Compound	Space group	System	experimental value	Functional	Remark	Result
Li$_{2}$MoO$_{3}$(TeO$_{3}$)	P2$_{1}$/c	-	volume 12.17 Å³/atom (293 K, diffraction)	SCAN	-	V/N 12.1 Å³/atom
Sm-211 (BaSm$_{2}$CuO$_{5}$)	-	-	-	RPBE	in its own antiferromagnetic order; 4f moments left out	magnetization M 0.00 μB per atom
perovskite LaRhO$_{3}$	-	-	band gap 1.35 eV	revPBE+D3	-	theoretical E$_{g}$ 0.59 eV
spinel Na$_{2}$MoO$_{4}$	-	-	formation enthalpy -1468.1 kJ/mol (298 K)	r2SCAN	-	formation energy from the elements -2.23 eV per atom
CsCdInTe$_{3}$	C2/c	-	volume 39.58 Å³/atom (293 K, diffraction)	r2SCAN	-	V/N 41.5 Å³/atom
Ag$_{2}$In$_{2}$GeSe$_{6}$	Cc	-	-	RPBE	-	formation energy from the elements -0.35 eV per atom
A15 Mo3Si	Pm-3n	-	-	r2SCAN+rVV10	-	atomization energy per atom 6.04 eV per atom
NiSO$_{4}$	Cmcm	-	volume 10.68 Å³/atom (diffraction)	PBE+U	-	V/N 11.4 Å³/atom
Ba2ZrS4	I4/mmm	-	a = 4.854, c = 15.911 Å (single crystal, 100 K, single-crystal X-ray diffraction)	optB88-vdW	-	cell parameter a 4.972 Å; lattice parameter c 15.783 Å
GaN	-	-	shear modulus 118 GPa, Young's modulus 294 GPa, Poisson's ratio 0.23 (wurtzite), C11 390 GPa (single crystal, 300 K), C12 145 GPa (wurtzite), C13 106 GPa (wurtzite, single crystal, bulk)	PBE0	-	G$_{iso}$ 117 GPa; polycrystalline Young's modulus E 293 GPa; Poisson coefficient ν in the isotropic approximation 0.256; C11 369 GPa; C12 134 GPa; C13 97.4 GPa
perovskite TbMnO$_{3}$	-	-	ordered moment 3.95 μB (for Mn, the largest moment in an elliptical cycloid, at 12 K, by neutron diffraction, on a powder)	PBE+D3	4f moments left out	spin moment of manganese 3.00 μ_B
GaAs	-	-	volume 22.59 Å³/atom (diffraction)	HSEsol	-	V/N 22.3 Å³/atom
Al$_{2}$W$_{3}$O$_{12}$	Pbcn	-	-	revPBE	the highest polar mode's	ν$_{TO}$(Γ) 1003 cm-1
cotunnite-type ThS$_{2}$	-	-	-	optB86b-vdW	-	theoretical E$_{g}$ 0.92 eV
Er	P63/mmc	-	volume 30.64 Å³/atom (diffraction)	OFR2	-	V/N 30.0 Å³/atom
Bi$_{2}$MnTe$_{4}$	R$\bar{3}$m	-	-	vdW-DF3-opt2	-	C33 43.4 GPa; C44 25.1 GPa; C66 22.2 GPa
orthorhombic GdAlO$_{3}$	-	-	shear modulus 120 GPa (perovskite, isotropic aggregate value)	r2SCAN+D4	-	G$_{iso}$ 125 GPa; polycrystalline Young's modulus E 312 GPa; Poisson coefficient ν in the isotropic approximation 0.248; C11 312 GPa; C12 126 GPa; C13 124 GPa
sulvanite (Cu$_{3}$VS$_{4}$)	-	-	-	PBE+U	the highest polar mode's	ν$_{TO}$(Γ) 436 cm-1
BiTeCl	P6$_{3}$mc	-	band gap 0.77 eV (an absorption edge that doping may raise slightly, at 5 K, by infrared transmission, on thin flakes)	r2SCAN0	-	theoretical smallest direct gap 2.78 eV
EuMnO$_{3}$	Pnma	-	-	r2SCAN+rVV10	-	atomization energy per atom 5.72 eV per atom
spinel MnCr$_{2}$S$_{4}$	Fd$\bar{3}$m	-	saturation moment per atom 0.186 μB (spinel, low temperature, canted Mn sublattice)	HSEsol	-	magnetization M 1.57 μB per atom
LuCo$_{3}$	R$\bar{3}$m	-	-	rVV10	-	formation energy from the elements -0.23 eV per atom
pyrite-type ZnS$_{2}$	-	-	-	vdW-DF3-opt2	-	V/N 17.5 Å³/atom
KCN	Pmmn	-	-	r2SCAN+rVV10	-	G$_{iso}$ 6.12 GPa; polycrystalline Young's modulus E 16.6 GPa; Poisson coefficient ν in the isotropic approximation 0.356
cubic RbCaF$_{3}$	-	-	shear modulus 27.28 GPa (cubic perovskite, 298 K, Hill average of measured single-crystal elastic constants, ultrasonic pulse), Poisson's ratio 0.27 (perovskite, 298 K, Hill average of measured single-crystal constants, ultrasonic pulse)	r2SCAN+D4	-	G$_{iso}$ 30.0 GPa; polycrystalline Young's modulus E 76.4 GPa; Poisson coefficient ν in the isotropic approximation 0.272; C11 123 GPa; C12 22.1 GPa; C13 22.1 GPa
A15 Cr$_{3}$Ir	-	-	Debye temperature 449 K (calorimetric, specific heat)	AM05	-	longitudinal sound speed c$_{l}$ 6.25 km s⁻¹; shear sound velocity 3.19 km s⁻¹; Debye temperature θ$_{D}$ 463 K
β-NiGa	-	-	a = 2.87 Å (B2)	r2SCAN-L	-	cell parameter a 2.898 Å
FeGe(OH)$_{6}$	P1	-	-	r2SCAN	-	magnetization M 0.14 μB per atom
monoclinic CuO	C2/c	-	ordered moment 0.65 μB (for Cu)	HSE06+D3	-	spin moment of copper 0.70 μ_B
hexagonal WC	-	-	formation enthalpy -40.041 kJ/mol (298 K)	r2SCAN	-	formation energy from the elements -0.15 eV per atom
Zn$_{2}$MoO$_{4}$(SeO$_{3}$)	P2$_{1}$	based on the r2SCAN crystal structure	-	CAM-B3LYP	-	theoretical smallest direct gap 8.45 eV
rocksalt EuO	-	-	bulk modulus 107 GPa	r2SCAN+D3	-	bulk modulus 109 GPa